DFT results

With DFT (PBEsol), we obtain for L21 TiCu2Al (+3% uniaxial strain along [110]) (remark: without LO-TO splitting) a highest Γ-point phonon frequency of 305 1/cm.
With hybrid DFT (HSE06), we obtain for Na8SF6 in R-3 a lowest ω_opt(Γ) (< 0 if imaginary) of 67.99 1/cm.
With AFQMC, we obtain for GaAs a bulk modulus B of 84 GPa. In the lab, GaAs (F-43m) shows a bulk modulus of 75 GPa (cubic).
Calculations on BaCaMgTe3 in Cmcm (-3% biaxial strain in the (100) plane) with DFT (r2SCAN) yield a volume of 33.5 Å^3/atom.
With MACE-MPA-0 (machine-learned potential), we obtain for MgNb2O6 in C2/m (remark: without LO-TO splitting) a highest Γ-point phonon frequency of 856 1/cm. As measured, MgNb2O6 (Pbcn) has a highest zone-centre phonon of 906.8 cm⁻¹ (powder, doped, Raman).
With DFT (PBEsol), we obtain for Rb3KI8 in Cm a theoretical density of 3.764 g/cm^3, an average nearest-neighbor distance of 3.243 Å, a cell length a of 20.49 Å, a b-axis length of 6.666 Å, a lattice parameter c of 9.462 Å and a cell angle beta (conventional cell) of 116.5 deg.
Calculations on SrCu2O2 in I41/amd (+1% uniaxial strain along [001]) with DFT (r2SCAN) yield a strain-induced change in total energy of 0.632 meV/atom and a tension-positive uniaxial stress of 1.363 GPa.
With hybrid DFT (HSE06), we obtain for TaTe4 in P4/mcc a volume of 29.5 Å^3/atom. In experiments on TaTe4 (P4cc), the volume is 28.89 Å³/atom (diffraction).
With DFT (PBEsol), we obtain for K2H2Se in C2/c (remark: doubtful: two programs disagree under PBEsol; without LO-TO splitting) a highest Γ-point phonon frequency of 3966 1/cm.
Calculations on SnGeSeTe in R3m with PET-OMAD-S (machine-learned potential) yield an E_form of -0.26 eV per atom.
Calculations on In4GaAsSb4 in R3m (at 1.5 GPa) with HISS (remark: doubtful) yield a calculated Eg (direct) of 0.304 eV.
Calculations on FeZr2 in I4/mcm with DFT (r2SCAN) yield a volume of 18.6 Å^3/atom. Experiment gives it a volume of 19.01 Å³/atom (diffraction).